Computed values

| crystal | space group | system | theory | remark | result | measured |
|---|---|---|---|---|---|---|
| ordered Ge0.25Si0.75 | P3m1 | +2.4% biaxial strain in the (0001) plane | GGA-PBEsol | - | cell volume per atom 21 Å³/atom | - |
| Nb3W3Ge2Si | P-62m | - | HSE | - | min. optical phonon freq. at Γ (imag. as negative) 109.5 1/cm | - |
| SnCdSe2 | P-4m2 | - | r²SCAN | - | min. optical phonon freq. at Γ (imag. as negative) -52.51 1/cm | - |
| InGaS3 | Cmc21 | +1.5% biaxial strain in the (010) plane | r2SCAN+D3(BJ) | - | distance from Ga to its farthest first-shell neighbor 2.326 Å; out-of-plane strain ε⊥ for the (010) orientation -1.192 % | - |
| La2FeSn | R3m | - | GGA-PBEsol | not the ground state | E_form -0.2 eV per atom | - |
| C15 ZrCo2 | Fd-3m | -1.6% uniaxial strain along [001] | r²SCAN | - | cell volume per atom 13 Å³/atom | unstrained ZrCo2 (Fd-3m): volume 13.89 Å³/atom (diffraction) |
| Re3SnGe2 | P6/mmm | - | SevenNet-l3i5 (machine-learned potential) | - | elastic tensor component C44 8.37 GPa; Poisson's ratio from the Hill-averaged bulk and shear moduli 0.435; isotropic aggregate VP 3.873 km s⁻¹; transverse sound velocity vt of the polycrystalline aggregate 1.311 km s⁻¹; elastic-constant Debye temperature TD 167.7 K | - |
| MnGaSi | I4/mmm | -1% biaxial strain in the (001) plane | GGA-PBEsol | - | D(E) averaged from about 0.2 eV below to about 0.2 eV above EF 0.689 states/eV per atom; strain energy 2.509 meV/atom; mean in-plane stress (negative in compression) -3.092 GPa | - |
| TiIrPt | P63/mmc | - | r²SCAN | - | D(E) averaged from about 0.2 eV below to about 0.2 eV above EF 0.575 states/eV per atom; polarization-averaged intraband plasma energy 4.027 eV; in-plane Drude plasma frequency 3.738 eV; free-carrier plasma energy in the c direction 4.552 eV; ρ0λ averaged over transport directions 13.66 10⁻¹⁶ Ω m²; ab-plane ρ × λ 17.08 10⁻¹⁶ Ω m² | - |
| Mg4ZrAg | P4/mmm | - | r2SCAN+rVV10 | - | cell volume per atom 20 Å³/atom | - |
| KS | P63/mmc | - | optPBE-vdW | - | cell volume per atom 30 Å³/atom | - |
| Ta2NbWC2 | P3m1 | - | GGA-PBEsol | without LO-TO splitting | highest Γ-point phonon frequency 672 1/cm | - |
| Ge2Si2C | R3m | - | r²SCAN | - | E_form 0.4 eV per atom | - |
| PbGe3Te8 | P422 | - | r2SCAN+SOC | doubtful: it includes the strain energy of another functional's geometry | alloy formation enthalpy from the I4/mcm parent compounds PbTe2 and GeTe2 8.036 meV/atom | - |
| ScSbFe2O6 | R3 | on the lattice of ScSbNi2O6 | PBEsol+DMFT | - | largest long-lived d-shell local moment in the paramagnetic state 3.845 μ_B; largest instantaneous d-shell magnetic moment 3.868 μ_B | - |
| Na2CoO2 | R-3m | - | PBEsol+SOC | - | net spin moment 0.7 μ_B/atom | - |
| CdSbAs | R3m | - | PET-OMat-S (machine-learned potential) | - | cell volume per atom 27 Å³/atom | - |
| NaTaSe2 | P-6m2 | - | HSE | - | calculated minimum direct energy gap 1.653 eV | - |
| BaZrO3 | C2221 | on the lattice of BaTiO3 | GGA-PBEsol | - | average distance from each atom to its closest neighbor 2.124 Å; ⟨dNN⟩ (Zr site, 6-fold coordination) 2.021 Å | - |
| Ga2AlN2Sb | Cm | - | HSE | - | E_form -0.3 eV per atom | - |
| In3Al2GaSb6 | P31m | - | PBE0-1/3 | - | cell volume per atom 32 Å³/atom | - |
| SbAsO4 | I41/a | - | LDA | - | cell volume per atom 12 Å³/atom | SbAsO4 (P21/m): volume 14.65 Å³/atom (diffraction) |
| Nb10FeRe | I4/mmm | - | r²SCAN | without LO-TO splitting | highest Γ-point phonon frequency 245 1/cm | - |
| BaRh2Zn | C2/m | - | MS-PBEl | - | D(E) averaged from about 0.4 eV below to about 0.4 eV above EF 0.721 states/eV per atom | - |
| Sc2SSe2 | Immm | +3% biaxial strain in the (001) plane, other dimensions held | GGA-PBEsol | - | strain energy 19.54 meV/atom; mean in-plane stress (negative in compression) 4.554 GPa | - |
| SbTeSe | P-1 | - | GGA-PBEsol | - | a 4.103 Å; length of lattice vector b 6.773 Å; unit-cell edge length c 7.186 Å; D_calc 6.321 g/cm^3; average distance from each atom to its closest neighbor 2.704 Å; average nearest-neighbor distance around Se (CN = 3) 2.798 Å | - |
| PtSn | P213 | - | BEEF-vdW | - | E_form -0.3 eV per atom | PtSn (NiAs type, P63/mmc): formation enthalpy -117 kJ/mol (298 K) |
| Cd3Ir2Ag | P4/mmm | - | HSE | - | cell volume per atom 17 Å³/atom | - |
| KAgPbF6 | P312 | - | optB88-vdW | doubtful | directionally averaged hole effective mass (harmonic mean) 7.001 m0 | - |
| ordered Mo0.5W0.5N2 | Pmm2 | - | HSE | - | calculated bandgap 1.4 eV | - |
| ordered Ba0.5Sr0.5TaNS2 | I4mm | - | GGA-PBEsol | - | cell volume per atom 20 Å³/atom | - |
| ordered ZnS0.5Se0.25Te0.25 | I-42m | - | r²SCAN | - | min. optical phonon freq. at Γ (imag. as negative) 76.02 1/cm; relative permittivity εr (electronic contribution, averaged over directions) 6.328; n∞ (orientational average) 2.515 | - |